Al6IrNiRh4 [I4/mmm]
functional: LDA
calculated E_g: 0.0 eV

CsF6Fe [R-3m]
functional: PBEsol+SOC
calculated E_g: 1.7 eV

GaIn3N4 [I-42m], (001) biaxial strain, ε = +2%
functional: B3LYP
calculated E_g: 1.2 eV

Ag4NiRh [I422]
functional: HSE06
calculated E_g: 0.0 eV

defect chalcopyrite Ga2MnSe4
functional: r2SCANh
calculated E_g: 2.2 eV
experiment: band gap = 2.67 eV (defective chalcopyrite, single crystal, 0 K, temperature-dependent optical absorption)

MoB [I41/amd], +1.5% shear strain between [110] and [001]
functional: PBEsol
calculated E_g: 0.0 eV
experiment: unstrained MoB (α, I41/amd): band gap = 0 eV (metallic, no gap)

ClCsHRb [R3m], (0001) biaxial strain, ε = +0.8%
functional: r2SCAN
calculated E_g: 3.6 eV

CdMg4O5 [I-4m2]
functional: DD-r2SCANH
calculated E_g: 4.9 eV

AsLa6P3Se2 [C2], (100) biaxial strain, ε = +1.6%
functional: PBEsol
calculated E_g: 0.0 eV

Heusler AlCo2V
functional: PBEsol+DMFT
calculated E_g: 0.0 eV

AuCa2 [Cmce], uniaxial strain ∥ [100]: -1%
functional: PBEsol
calculated E_g: 0.0 eV

FrBrCl [C2/m]
functional: DD-r2SCANH
calculated E_g: 4.6 eV

AuCd4 [I4/mmm]
functional: HISS
calculated E_g: 0.0 eV

Ge2PTi3Zr3 [P-62m]
functional: HSE06
calculated E_g: 0.0 eV

Cd2SrWO6 [C2/m]
functional: TASK
calculated E_g: 2.9 eV

CdCu2SSnTe3 [Cm]
functional: HISS
calculated E_g: 1.2 eV

AuMgTa2 [P4/mmm], cell parameters taken from Ta2AuAl
functional: HSE06
calculated E_g: 0.0 eV

B2S3 [Cmc21]
functional: r2SCANh
calculated E_g: 3.1 eV
experiment: B2S3 (phase not stated): band gap = 3.7 eV

Hg2SSeTe2Zn2 [Cmm2]
functional: sX-LDA
calculated E_g: 0.4 eV

CaInMgSc [F-43m]
functional: r2SCAN+rVV10
calculated E_g: 0.0 eV

HgK2Se4Sn [I-42m], +3% biaxial strain in (001), no Poisson relaxation
functional: HSE06
calculated E_g: 2.4 eV
experiment: unstrained HgK2Se4Sn (tetragonal): band gap = 2.01 eV

AgCa2Y [P4mm], cell parameters taken from Ca2MgY
functional: HSE06
calculated E_g: 0.0 eV

Nb2S [P4/nmm], +1% uniaxial strain along [110]
functional: rev-vdW-DF2
calculated E_g: 0.0 eV

Cd2MgO6W [R3], at a pressure of 5 GPa
functional: r2SCAN+D3(BJ)-ATM
calculated E_g: 3.1 eV